DFT results

MS2 gives Cu3Au-type Nb3Si a volume per atom of 16.5 Å^3/atom. In the lab, it shows a volume of 18.79 Å³/atom (diffraction).
optB88-vdW predicts that WMoTe4 [P21/m] has a volume per atom of 27.5 Å^3/atom.